Simulation summary

Formula, Space group, Method, V/N [Å3/atom], measured
Tl6I5Cl, C2/m, r2SCAN+rVV10, 40.0, -
NaLi3Pa4O12, Im-3, r2SCAN meta-GGA, 13.6, -
CsCl-type TmAu, Pm-3m, r2SCAN meta-GGA, 21.8, volume = 21.80 Å³/atom (diffraction)
Sb5O6(PO4), P212121, r2SCAN meta-GGA, 15.4, volume = 15.06 Å³/atom (diffraction)